Calculated properties

NiSn₂Zn(11-20) (space group P-3m1, No. 164), 8.3 Å slab / PET-OMat-S (machine-learned potential) / specific surface energy: 0.78 J/m²
orthorhombic GeNi(100) (space group Pnma, No. 62), 10.6 Å slab / r2SCAN+rVV10 / workfunction: 4.77 eV
Mo₄S₄SeTe₃ (space group P3m1, No. 156), Liᵢ⁰, calculated in a cell of 36 atoms / PBE+D3(BJ) / maximum displacement of a host atom from its unrelaxed position: 0.125 Å
Al₆Pt₂Ti (space group C2/m, No. 12), Cd_Al (4-fold site), sublattice concentration 1/24 / DFT-r2SCAN (remark: doubtful: it includes the strain energy of another functional's geometry) / substitution energy E_sub: 1.44 eV
Si-I(001), d_slab = 6.8 Å, hydrogen termination / DFT-HSE06 / calculated Eg^dir: 2.443 eV; vs observed: bulk Si (Fd-3m): smallest direct gap = 3.4 eV (300 K)
rock-salt ZrC (space group Fm-3m), (001) surface, 14.0 Å film / rSCAN / density of states within about 0.2 eV of the Fermi energy: 0.151 states/eV per atom
GaS (space group R3m, No. 160), 2D sheet, 4-layer stack / PBE+D3(BJ) / mean NN distance: 2.341 Å / out-of-plane distance between the outermost atoms: 27.64 Å / mean layer spacing: 7.670 Å
ferroelectric orthorhombic HfO₂(100), 10.4 Å slab / PBE0@PBE / calculated Eg^dir: 6.701 eV; vs observed: bulk HfO2 (phase not stated): smallest direct gap = 5.9 eV
Ca₄Sb₂Se(11-20) (space group P-6m2, No. 187), 5.0 Å slab / MACE-MPA-0 (machine-learned potential) / specific surface energy: 0.46 J/m²
ScInN2, (11-20) film, about 8 Å thick ({110} on the underlying cubic axes), with Sb for the outermost N / DFT-PBE / workfunction: 4.10 eV
L10 CuNi(110) (space group P4/mmm, No. 123), 7.0 Å slab / DFT-PBEsol / specific surface energy: 2.28 J/m²
Al₈C₃Si₃ (space group P-1, No. 2), v_Si⁰ (7-fold site), calculated in a cell of 28 atoms / PBEsol+D3 / density of states within about 0.4 eV of the Fermi energy: 0.265 states/eV per atom
Si₇Sn₅ (space group P3m1, No. 156), v_Sn⁰ (site 5 of 5), 36-site supercell, μ_Sn at the Sn-rich limit / SevenNet-l3i5 (machine-learned potential) / ΔEf: 2.38 eV
Cd₅S₃Se₂ (space group R3m, No. 160), In_Cd (site 1 of 5), 6.67% In-doped / revPBE+D3(BJ) (remark: doubtful: the moment doesn't fit the electron count, so bands are partly filled on this k-mesh) / net spin magnetic moment per cell: 0.778 μB / largest atomic spin magnetic moment: 0.222 μB
YNiAl (space group P-62m), (10-10) surface, 18.1 Å film / WC (remark: doubtful: it includes the strain energy of another functional's geometry) / specific surface energy: 1.81 J/m²
C₂PbSi(11-20) (space group R3m, No. 160), 5.1 Å slab / PBE+D3 (remark: doubtful: it includes the strain energy of another functional's geometry) / specific surface energy: 1.20 J/m²
DyFe₂Ge₂(100) (space group I4/mmm, No. 139), 4.0 Å slab / DFT-PBE / mean NN distance: 2.488 Å / vertical distance between the film's topmost and bottommost nuclei: 2.818 Å / minimum atomic pair distance r_min: 2.406 Å
epsilon-InSe, 2D sheet, 2-layer stack / r2SCAN+rVV10 / ionisation energy: 5.93 eV
eta-AuSn₄ (space group Ccce, No. 68) / DFT-PBE / unit cell dimension a: 6.686 Å / unit cell dimension b: 11.99 Å / c lattice constant: 6.572 Å / mass density: 8.472 g cm⁻³ / mean NN distance: 2.910 Å / minimum atomic pair distance r_min: 2.910 Å; vs observed: a = 6.516 Å (298 K, Bond X-ray diffractometry, on the paper's own axes); AuSn4 (η, PtSn4 type, Aea2): density = 9.2 g/cm³
GeSi₃Sn₂ (space group Imm2, No. 44) / PET-MAD-S 1.6 (machine-learned potential) / Debye temperature from elastic wave velocities: 326.7 K
As₂Ga₄PSb (space group I-4, No. 82), Sn_Sb, sublattice concentration 1/4 / DFT-PBEsol (remark: doubtful) / net spin magnetic moment per cell: 0.215 μB / largest atomic spin magnetic moment: 0.046 μB
delta′-NTi₂ (space group I4₁/amd, No. 141) / DFT-PBEsol / unit cell dimension a: 4.107 Å / c lattice constant: 8.775 Å / mass density: 4.926 g cm⁻³ / mean NN distance: 2.030 Å / minimum atomic pair distance r_min: 2.030 Å; vs observed: a = 4.144, c = 8.787 Å (δ'); NTi2 (P42/mnm): density = 4.91 g/cm³ (X-ray density)
S₄TaV (space group P-6m2, No. 187), Cr_Ta, sublattice concentration 1/4 / SevenNet-l3i5 (machine-learned potential) (remark: doubtful: it includes the strain energy of another functional's geometry) / substitution energy E_sub: 1.44 eV
GaInSe₂ (space group R3m, No. 160) / PBE+D3 / calculated Eg^dir: 0.336 eV